Calculated properties

With revPBE+D3(BJ), we obtain for Ge<sub>2</sub>N<sub>2</sub>O [Cmc2<sub>1</sub>] (-1% biaxial strain in the (010) plane) a cell volume per atom of 13 Å³/atom. Experimentally, unstrained Ge2N2O (Cmc21) has a volume of 13.68 Å³/atom (diffraction). Calculations on CdHgSeTe [R3m] (+2% biaxial strain in the (0001) plane) with GGA-PBE yield a cell volume per atom of 34 Å³/atom. With GGA-PBEsol, we obtain for HfTa<sub>2</sub>Nb<sub>2</sub>N<sub>5</sub> [I4mm] (+1.6% biaxial strain in the (001) plane) a cell volume per atom of 11 Å³/atom. With LDA, we obtain for cubic CsGeCl3 [Pm-3m] a cell volume per atom of 27 Å³/atom.